Compound & Space group & System & Functional & Remark & Result & experiment \\
\hline
La₂ZnCrO₆ (lanthanum zinc chromium oxide) & R3̄ & neutral lanthanum vacancy, 40-atom cell & r2SCAN+rVV10 & doubtful: the run may have ended in a false, metastable or unconverged electronic or spin state & calculated largest energy gap near the Fermi level 0.571 eV; calculated energy separation between the highest filled and lowest empty states 0.000 eV & - \\
Zn7S4Se3 & Cm & neutral S interstitial, 28-atom cell & mBJ & - & calculated largest energy gap near the Fermi level 3.028 eV; calculated energy separation between the highest filled and lowest empty states 3.028 eV & - \\
CsRbBrI & P4/mmm & sulfur substituting for bromine, 1 in 8 & HSE06 & - & calculated largest energy gap near the Fermi level 2.326 eV; calculated energy separation between the highest filled and lowest empty states 1.956 eV; net μ_spin per cell 1 Bohr magnetons; highest spin magnetic moment among all atomic sites 0.860 Bohr magnetons & - \\
Sc₃AlO₆ (scandium aluminum oxide) & R3̄ & bromine substituting for oxygen (site 2 of 2), 1 in 24 & TASK & - & calculated largest energy gap near the Fermi level 4.388 eV; calculated energy separation between the highest filled and lowest empty states 0.835 eV & - \\
CaWO4 & P2/c & neutral Ar interstitial, 24-atom cell & PBEsol & - & calculated largest energy gap near the Fermi level 2.936 eV; calculated energy separation between the highest filled and lowest empty states 2.936 eV & - \\
barium yttrium oxide & Fd3̄m & - & HSE06 & - & calculated largest energy gap near the Fermi level 4.840 eV; calculated energy separation between the highest filled and lowest empty states 4.840 eV & - \\
Cs₂SnBr₄I₂ & I4/mmm & - & r2SCAN & - & calculated largest energy gap near the Fermi level 2.300 eV; calculated energy separation between the highest filled and lowest empty states 1.141 eV & Cs2SnBr4I2 (alloy, Fm-3m): optical gap 1.63 eV (film, UV-vis-NIR absorption edge) \\
WAlO₄ (tungsten aluminum oxide) & C2/m & antimony substituting for aluminum, 1 in 8 & HSE06 & - & calculated largest energy gap near the Fermi level 0.977 eV; calculated energy separation between the highest filled and lowest empty states 0.818 eV & - \\
Hf₂N₂O & I4/mmm & arsenic substituting for oxygen, 1 in 5 & TM & - & calculated largest energy gap near the Fermi level 1.169 eV; calculated energy separation between the highest filled and lowest empty states 0.000 eV & - \\
LaAlGeO₅ & C2/c & neutral oxygen vacancy (next to 1 Ge), 48-atom cell & HSE06 & - & calculated largest energy gap near the Fermi level 4.727 eV; calculated energy separation between the highest filled and lowest empty states 4.727 eV & - \\
K₂MnSe₂ (potassium manganese selenide) & Ibam & copper substituting for manganese, 1 in 6 & HISS & not the ground state & calculated largest energy gap near the Fermi level 2.324 eV; calculated energy separation between the highest filled and lowest empty states 0.678 eV; net μ_spin per cell 24 Bohr magnetons; highest spin magnetic moment among all atomic sites 4.556 Bohr magnetons & - \\
Ga₄PAs₃ & P4̄m2 & neutral phosphorus-on-arsenic antisite (site 2 of 2), 32-atom cell & LDA & - & calculated largest energy gap near the Fermi level 0.553 eV; calculated energy separation between the highest filled and lowest empty states 0.553 eV & Ga4PAs3 (alloy, F-43m): band gap 1.72 eV (film, photoluminescence) \\